Computed values

Formula, Symmetry, Case, lab value, Theory, Calculated band gap [eV]
tetradymite-type Bi2Te2Se, R-3m, start: r²SCAN, "band gap = 0.28 eV (kawazulite, rhombohedral tetradymite-type, 295 K, infrared transmission)", GW (G0W0@r2SCAN), 0.76